DFT results

compound	space group	case	method	E_vac − E_F [eV]	experimental value
MnTaN2	Cmcm	(112) surface	r2SCAN+rVV10	4.26	-
CoNi2B	Pnma	(120) surface	r2SCAN meta-GGA	4.65	-
monoclinic vanadium ditelluride	C2/m, no. 12	(20-1) surface	r2SCAN+rVV10	5.18	VTe2 (P-3m1): work function = 4.7 eV (film, 1 layer, (001) face, 300 K, synchrotron photoemission)
La2AcS4	Cmcm	(001) surface	DFT (PBEsol)	3.30	-
cobalt nickel germanide (Co2NiGe3)	Cmmm, no. 65	(110) surface	r2SCAN meta-GGA	4.57	-
LaThNiN	Cmcm	(101) surface, no spin	DFT-LDA	2.82	-
purple gold (AuAl2)	-	(100) surface	r2SCAN meta-GGA	4.53	-
intermetallic HfZn2Al	P4/mmm, no. 123	(101) surface	r2SCAN meta-GGA	4.08	-
lanthanum actinium zirconium nitride (La7AcZr6N14)	R-3, no. 148	(3-1-24) surface	r2SCAN meta-GGA	1.71	-
Ta6CN2	P-31m	(10-10) surface	r2SCAN meta-GGA	3.91	-
Hf9C6As4	P-3m1, no. 164	(0001) surface	DFT (PBEsol)	5.55	-
scandium titanium oxide (ScTi8O6)	P2/c, no. 13	(100) surface	r2SCAN meta-GGA	3.00	-
zirconium diarsenide (ZrAs2)	I4/mcm, no. 140	(101) surface	r2SCAN meta-GGA	4.43	-
Sc3PdCu	P4/nmm	(111) surface	r2SCAN meta-GGA	3.30	-
calcium hexaboride (CaB6)	Pm-3m, no. 221	(211) surface	r2SCAN meta-GGA	4.17	CaB6 (Pm-3m): work function = 2.86 eV (thermionic emission)
intermetallic ZrPd6Sn	Fm-3m, no. 225	(110) surface	r2SCAN meta-GGA	4.19	-